Compound	Space group	Functional	Average volume per atom [A^3/atom]	measured
Zr3Si4C7	R3m, No. 160	DFT-r2SCAN	12.9	-
SrMgAg2AlIn	C2/m	DFT-HSE06	24.0	-
ScKS2	R-3m, No. 166	DFT (LDA)	21.5	volume = 22.76 Å³/atom (292 K, diffraction)
InScCu4	F-43m, No. 216	optB88-vdW	14.8	-